Calculated properties

PBE+SOC run on Ga2AlP3 [P3m1] (remark: doubtful: it includes the strain energy of another functional's geometry) finished: ΔHf = -0.48 eV per atom
PBE+D3(BJ) run on LiBO2 [I-42d], uniaxial strain ∥ [001]: -0.5% finished: mean atomic volume = 7.2 Å³/atom [observed: unstrained LiBO2 (P21/c): volume = 9.26 Å³/atom (diffraction)]
PBEsol run on monoclinic WP2, +2% (100) biaxial strain, out-of-plane dimension fixed finished: mean nearest-neighbor separation = 2.404 Å, shortest P–neighbor distance in the first coordination shell = 2.210 Å, distance from P to its farthest first-shell neighbor = 2.788 Å
PBE run on V2Sn2S7Se [Cm], spin-polarized, FM finished: mean atomic volume = 22.6 Å³/atom
r²SCAN run on half-Heusler TiNiSi finished: elastic modulus C44 = 113.6 GPa, Poisson's ratio (Hill) = 0.245, polycrystalline longitudinal elastic wave velocity vl = 7.688 km/s, speed of sound (shear waves, polycrystal) = 4.469 km/s, elastic Debye temperature θD = 609.9 K
PET-MAD-S 1.6 (machine-learned potential) run on Sr4RhSbO8 [C2/m] finished: mean atomic volume = 14.3 Å³/atom
MACE-MPA-0 (machine-learned potential) run on HfTiNbN3 [Cmmm] finished: isotropic shear modulus μ (Hill approximation) = 114.4 GPa, VRH Young's modulus = 301.9 GPa, maximum zone-centre vibrational frequency of the computational cell = 527.4 cm⁻¹, total energy with respect to the I4mm-ordered phase = 8.828 meV/atom, Poisson's ratio (Hill) = 0.320, polycrystalline longitudinal elastic wave velocity vl = 6.840 km/s
PBEsol run on SrCdPb2S6 [I-42m] finished: ΔHf = -0.43 eV per atom
PET-OMAD-S (machine-learned potential) run on Sn3Si7 [R3m] finished: ΔHf = 0.12 eV per atom
LAK run on LuTiO2S [P4/mmm] finished: calculated band-gap energy = 0.00 eV
PBEsol run on TiAg3Al8 [C222] finished: theoretical density = 4.640 g cm⁻³, mean nearest-neighbor separation = 2.695 Å, lattice parameter a = 5.345 Å, b lattice parameter = 9.166 Å, lattice parameter c = 8.580 Å, avg. NN distance at the Ag site (10 neighbors) = 2.723 Å
PBE run on hcp Re (remark: without LO-TO splitting) finished: top zone-centre optical mode = 112 cm⁻¹
PBEsol run on MgCdZnSe3 [P3m1], lattice parameters set to MgCdZnS3 values finished: mean clamped-ion dielectric constant = 6.377, directionally averaged long-wavelength refractive index = 2.525
PBEsol run on MoCr3 [Cmmm], uniaxial strain ∥ [010]: +3% finished: electronic density of states near the Fermi level (within about 0.2 eV) = 0.789 states/eV per atom, avg. Fermi velocity vF = 4.602 10⁵ m/s, elastic strain energy = 10.84 meV/atom, uniaxial stress (+ tensile, − compressive) = 9.220 GPa
PBEsol run on PbSrPt2O6 [P-6m2] finished: minimum optical phonon frequency ω_min at the Γ point (imaginary modes negative) = -68.26 cm⁻¹
PBE+D3(BJ) run on ordered Cd0.5Zn0.5Te [R3m] finished: mean atomic volume = 31.4 Å³/atom